compound	space group	case	expt.	theory	remark	result
SiC3	P-4m2, tetragonal	biaxially strained by +4.5% in the (001) plane, cell otherwise fixed	-	GGA-PBEsol	-	lowest q = 0 optical phonon frequency ν_opt (minus sign if imaginary) 464.0 cm-1; mean electronic dielectric constant ε∞ 7.305; static refractive index n(0) averaged over directions 2.703
PbCd5Se6	P3m1, trigonal	(0001) biaxial strain, ε = +2.4%	-	GGA-PBE	-	out-of-plane strain normal to (0001) -2.117 %
TaNb3Te8	P2/m	-	-	SevenNet-l3i5 (machine-learned potential)	doubtful: it includes the strain energy of another functional's geometry	formation energy per atom -0.40 eV per atom
Ti3VAl2C2	P3m1, trigonal	(0001) biaxial strain, ε = +2%	-	r²SCAN	-	volume 13.7 Å³ per atom
hcp Nb	-	-	Nb (Im-3m): volume = 18.07 Å³/atom (diffraction)	ADP (force field)	doubtful: it relaxed to a cell whose proportions differ from the given one's by over 8%	volume 17.2 Å³ per atom
La2FeTiO6	P4/mmm, tetragonal	-	-	GGA-PBE	doubtful	net spin moment 0.19 μB/atom
CuSiO3	Pmn21	at 2 GPa	-	PBE+D3(BJ)	-	distance from Cu to its farthest first-shell neighbor 1.857 Å; volume change -5.298 %
Li2PbNb2O7	I4/mmm	-	-	MACE-MPA-0 (machine-learned potential)	-	lowest q = 0 optical phonon frequency ν_opt (minus sign if imaginary) -143.3 cm-1
Pd4SiGe	P-6m2	-	-	GGA-PBEsol	-	formation energy per atom -0.50 eV per atom
Pb5SSeTe3	I4mm, tetragonal	-	-	GFN1-xTB (tight binding)	without LO-TO splitting	maximum zone-center phonon frequency (no LO-TO splitting) 266 cm-1
Ga3AlP3Sb	Pmm2	-	-	r²SCAN	-	formation energy per atom -0.45 eV per atom
Au3Ag3Sn2	Amm2, orthorhombic	(001) biaxial strain, ε = -3.6%	-	GGA-PBEsol	-	near-Fermi-level density of states (DOS, window half-width ≈ 0.2 eV) 0.307 states/eV per atom
HfNiSi2	P4/mmm, tetragonal	in the unit cell of TiNiSi2	-	r²SCAN	-	near-Fermi-level density of states (DOS, window half-width ≈ 0.2 eV) 0.358 states/eV per atom; mean carrier speed at the Fermi energy 5.852 10⁵ m/s; largest on-site spin moment 0.000 μB
AlAs	-	biaxially strained by +1% in the (001) plane, cell otherwise fixed	unstrained AlAs (zinc blende, F-43m): highest zone-centre phonon = 363 cm⁻¹ (Raman)	GFN1-xTB (tight binding)	without LO-TO splitting	maximum zone-center phonon frequency (no LO-TO splitting) 325 cm-1
Na3AgO	Pm-3m	-0.8% biaxial strain in the (001) plane	-	MACE-MPA-0 (machine-learned potential)	-	volume 20.7 Å³ per atom
W3Mn3Pt2	P-6m2, hexagonal	(11-20) biaxial strain, ε = +3%	-	PET-OMat-S (machine-learned potential)	-	volume 14.7 Å³ per atom
SnPtSe4	P-3m1, trigonal	-	-	PBE+D3(BJ)	doubtful: it relaxed to a cell whose proportions differ from the given one's by over 8%	formation energy per atom -0.36 eV per atom
Fe2Mn	P-3m1, trigonal	-	-	GGA-PBEsol	not the ground state	formation energy per atom 0.03 eV per atom
Ge4SiC3	P3m1, trigonal	-	-	rev-vdW-DF2	-	formation energy per atom 0.73 eV per atom
Rb2InCuCl6	Fm-3m, cubic	(001) biaxial strain, ε = +2.4%	-	r²SCAN	-	strain-induced change in total energy 0.708 meV atom⁻¹; direction-averaged in-plane stress σip (positive for tension) 0.281 GPa
GaAl2PAs2	P3m1, trigonal	uniaxial strain ∥ [0001]: +0.75%	-	GFN1-xTB (tight binding)	-	volume 22.2 Å³ per atom
gray tin (Sn)	-	-	Debye temperature = 210 K (gray); Sn (I41/amd): Poisson's ratio = 0.36, transverse speed of sound = 1.67 km/s (298 K); Sn (body-centred tetragonal, I41/amd): Vickers hardness = 5.2 kgf/mm²; Sn (phase not stated): longitudinal speed of sound = 3.32 km/s (bulk (plate) velocity)	GGA-PBEsol	-	Poisson's ratio (Voigt–Reuss–Hill average) 0.276; empirical-model Hv 3.379 GPa; longitudinal wave speed cL in a polycrystal 3.569 km/s; aggregate shear-wave velocity VS 1.984 km/s; elastic-constant Debye temperature TD 201.8 K
ordered Hg0.5Cd0.5S	P63mc, hexagonal	sheared by +2.25% between the [0001] and [11-20] axes	-	LDA	-	strain-induced change in total energy 0.517 meV atom⁻¹; shear stress σs 0.305 GPa
La2Co3Cu3	Pmmm, orthorhombic	(001) biaxial strain, ε = +2.4%	-	RPBE	-	calculated band-gap energy 0.00 eV
LiH	Fm-3m	+3% uniaxial strain along [110]	unstrained LiH (Fm-3m): volume = 8.16 Å³/atom (diffraction)	GGA-PBE	-	volume 8.2 Å³ per atom
monoclinic InGaO3	C2/m, monoclinic	(001) biaxial strain, ε = -0.8%	-	GGA-PBEsol	-	strain-induced change in total energy 1.548 meV atom⁻¹; direction-averaged in-plane stress σip (positive for tension) -2.214 GPa
C11b NbSi2	I4/mmm, tetragonal	-	NbSi2 (P6222): shear modulus = 153.2 GPa (single crystal, resonant ultrasound spectroscopy), Young's modulus = 362.8 GPa	GGA-PBEsol	-	near-Fermi-level density of states (DOS, window half-width ≈ 0.2 eV) 0.313 states/eV per atom; mean carrier speed at the Fermi energy 6.682 10⁵ m/s; Hill-averaged shear modulus GH 141.1 GPa; Hill Young's modulus EH 336.9 GPa; C11 271.3 GPa; C12 148.8 GPa
Pb3ZrTi2O9	P4/mmm, tetragonal	-	-	SevenNet-l3i5 (machine-learned potential)	without LO-TO splitting	maximum zone-center phonon frequency (no LO-TO splitting) 709 cm-1
Ba2LaAg5O6	C2/m, monoclinic	-	-	HSE06@PBE	-	calculated Eg (direct) 2.337 eV
AgBiO2	Pmc21, orthorhombic	(001) biaxial strain, ε = +2%	-	PBE+D3	-	calculated Eg (direct) 0.557 eV
SrFe2As2	I4/mmm	-	-	GGA-PBEsol	doubtful	near-Fermi-level density of states (DOS, window half-width ≈ 0.2 eV) 0.617 states/eV per atom
GeSi2	P3m1, trigonal	-	-	HSE	-	calculated band-gap energy 0.74 eV